DFT results

Formula & Symmetry & Case & Method & Volume per atom [Å³/atom] & experiment \\
\hline
C & No. 227 & - & non-SCC DFTB (tight binding) & 6 & volume = 5.67 Å³/atom (293 K, diffraction) \\
wurtzite CdS & - & pressurized to 6 GPa & LDA & 22 & CdS (P63mc) at ambient pressure: volume = 25.12 Å³/atom (diffraction) \\